{"formula": "Sr7Sb2O12(01-12) slab", "sg": "No. 155", "xc": "r²SCAN", "r2SCAN molecular adsorption energy of CH4 [eV]": -0.27}
{"formula": "Cu2NiMg2Si", "sg": "No. 12", "xc": "HSE06", "density [g cm⁻³]": 5.23, "E_compound − E_competing phases [meV per atom]": 12}
{"formula": "TcGe(100) slab", "sg": "No. 198", "xc": "r²SCAN", "work function Φ [eV]": 4.5}
{"formula": "Sc3TlO5", "sg": "No. 62", "xc": "HSE06", "formation energy per atom [eV/atom]": -3.1}
{"formula": "NaCl-type magnesium telluride", "xc": "r2SCAN+rVV10", "atomic volume [Å3/atom]": 26, "experimental value": "MgTe (P63mc): volume 33.00 Å³/atom (diffraction)"}
{"formula": "AlBeCu2LiTe4", "sg": "No. 62", "xc": "r²SCAN", "net spin moment [μB/atom]": 0.0}
{"formula": "Ta12As9S8", "sg": "No. 160", "xc": "r²SCAN", "net spin moment [μB/atom]": 0.0}
{"formula": "orthorhombic calcium metastannate", "xc": "G0W0 from r2SCAN", "one-shot GW band gap [eV]": 4.88, "experimental value": "optical gap 4.44 eV (at an unstated temperature)"}
{"formula": "LuAlTe3", "sg": "Pnnm", "xc": "HSE06+D3", "theoretical VBM–CBM gap [eV]": 1.5}
{"formula": "Ga2Co3Ge", "sg": "No. 51", "xc": "r²SCAN", "remark": "the magnetic order is undecided", "net spin moment [μB/atom]": 0.3}
{"formula": "Cu2RuNi9", "sg": "No. 164", "xc": "r²SCAN", "net spin moment [μB/atom]": 0.6}
{"formula": "Ca2Sr2KN2ClF2", "sg": "No. 160", "xc": "r²SCAN", "bulk elastic modulus [GPa]": 56}